Calculated properties

Cr3PtN [Pm-3m], +1.2% biaxial strain in the (111) plane | GGA-PBE | volume: 11.5 Å³/atom
Pd2Pt5Gd3As4 [C2/m] | PBE+U | volume: 18.7 Å³/atom
Cu4As2S [P4/mmm] | optB88-vdW | density of states within about 0.2 eV of the Fermi level: 0.538 states/eV per atom
CuCaP [P6_3/mmc] | r²SCAN | density of states within about 0.2 eV of the Fermi level: 0.106 states/eV per atom
HgCd4Te5 [R3m], +0.8% equibiaxial strain in (0001) | PET-OMat-S (machine-learned potential) | energy relative to the unstrained cell: 0.982 meV/atom | mean in-plane stress, positive in tension: 0.522 GPa
strontium digallide [P6/mmm], -4.5% [1-100] uniaxial strain | PET-MAD-S 1.6 (machine-learned potential) (remark: without LO-TO splitting) | highest zone-center phonon: 255 cm-1
Sc5In2N7 [I4/mmm], +0.75% uniaxial strain along [001] | GGA-PBE | volume: 12.0 Å³/atom
HgCdSeTe [P3m1], -0.5% [0001] uniaxial strain | GGA-PBEsol | mean transverse strain: 0.150 %
Sn8PdRu [I-4c2] | vdW-DF-cx | formation energy: -0.18 eV/atom
alpha-NaOH [Cmcm], -3% uniaxial strain along [010] | GGA-PBE (remark: doubtful) | lattice constant b: 11.12 Å [experiment: NaOH (Cmcm): b = 11.378 Å (294 K, X-ray diffraction, on the paper's own axes)]
PbSi5C6 [Cm] | HSE06@PBE | calculated band gap: 1.47 eV
LiAgGa2 [Fm-3m] | GGA-PBEsol | density: 6.713 g/cm³ | mean distance to the nearest neighbour: 2.733 Å | lattice constant a: 6.313 Å | mean distance from the Ag site to its 8 nearest neighbours: 2.733 Å
Ti2ZrBa3O9 [P4/mmm], -3.6% equibiaxial strain in (001), other strain components zero | rigid-ion Morse (force field) | energy relative to the unstrained cell: 49.03 meV/atom | mean in-plane stress, positive in tension: -17.91 GPa
calcite-type nitrate of soda | GGA-PBEsol | volume: 12.4 Å³/atom [experiment: volume = 12.50 Å³/atom (diffraction)]
Co [Fd-3m] | CHGNet 0.3.0 (machine-learned potential) | volume: 11.4 Å³/atom [experiment: Co (Fm-3m): volume = 11.13 Å³/atom (291 K, diffraction)]
FeB-type hafnium monosilicide, +2.4% equibiaxial strain in (100), other strain components zero | GGA-PBEsol (remark: doubtful) | energy relative to the unstrained cell: 21.22 meV/atom
Al2GaInSb4 [Pmm2] | LDA | hole mass (harmonic mean over directions): 0.102 m_e | shear modulus (Hill average): 29.98 GPa | Young's modulus (Hill average): 75.85 GPa
V3TiO8 [P2/m], pressurized to 15 GPa | LDA | density of states within about 0.4 eV of the Fermi level: 0.556 states/eV per atom | spin polarisation near the Fermi level: 45.49 % | largest spin moment on one atom: 0.786 μB
CoLiF4 [P2_1/c], -2% [100] uniaxial strain | GGA-PBE (remark: not the ground state; without LO-TO splitting) | highest zone-center phonon: 566 cm-1
Cu6SeO5 [P3m1], pressurized to 1.5 GPa | GGA-PBE | volume: 13.1 Å³/atom
CaPb2I6 [P3m1], -0.75% equibiaxial strain in (0001) | PBE+D3(BJ) | calculated smallest direct gap: 2.368 eV
GaInSSe [R3m], +3% [11-20] uniaxial strain | LDA | electron effective mass: 0.09 m_e
CaZn3O4 [R3m], -1.2% uniaxial strain along [11-20] | GGA-PBEsol | hole mass (harmonic mean over directions): 0.991 m_e | energy relative to the unstrained cell: 0.549 meV/atom | uniaxial stress, positive in tension: -1.049 GPa
skutterudite Ru4CeP12, pressurized to 2 GPa | MACE-MPA-0 (machine-learned potential) (remark: without LO-TO splitting) | highest zone-center phonon: 419 cm-1
Ga2InB2As5 [I-4m2] | GGA-PBEsol | volume: 19.7 Å³/atom
TaBiCa2O6 [Pmm2] | revPBE | electron effective mass: 2.55 m_e
CdI2-type magnesium dibromide [P-3m1], +0.5% equibiaxial strain in (0001) | LDA (remark: doubtful; without LO-TO splitting) | highest zone-center phonon: 313 cm-1
cubic strontium zirconium oxide | GGA-PBE | density: 5.178 g/cm³ | mean distance to the nearest neighbour: 2.260 Å | lattice constant a: 4.174 Å | mean distance from the Zr site to its 6 nearest neighbours: 2.087 Å [experiment: density = 5.48 g/cm³ (cubic perovskite, pycnometry), a = 4.154 Å (cubic perovskite)]
TaPO5 [C2/c], -3.6% equibiaxial strain in (100) | GGA-PBEsol | calculated smallest direct gap: 3.741 eV
ZrSiC2 [R3m] | optB88-vdW | electron effective mass: 0.47 m_e
Zr3SiO8 [R-3m] | MACE-MPA-0 (machine-learned potential) | volume: 10.6 Å³/atom
CaCu5-type Co5La, -0.5% [1-100] uniaxial strain | GGA-PBEsol | density of states within about 0.2 eV of the Fermi level: 1.566 states/eV per atom | spin polarisation near the Fermi level: -79.30 % | largest spin moment on one atom: 1.484 μB | energy relative to the unstrained cell: 0.093 meV/atom | uniaxial stress, positive in tension: -0.475 GPa [experiment: unstrained Co5La (P6/mmm): ordered moment = 1.6 μB (for Co, 293 K, time-of-flight neutron powder diffraction)]